DFT results

We ran DFT-PBE on hexagonal VSi<sub>2</sub> and found that its bulk modulus B<sub>0</sub> is 175 GPa. Experimentally, it has a bulk modulus of 167.2 GPa (single crystal, Hill average of measured single-crystal elastic constants).

We ran DFT (r2SCAN) on Li<sub>2</sub>CaPb (Fm-3m) and found that its bulk modulus B<sub>0</sub> is 33 GPa.

When ErNiB<sub>2</sub> (Pnma) is calculated with DFT-PBE, the bulk modulus B<sub>0</sub> is 154 GPa.

When Ti2Pd2In (P4/mbm) is calculated with DFT (r2SCAN), the bulk modulus B<sub>0</sub> is 146 GPa.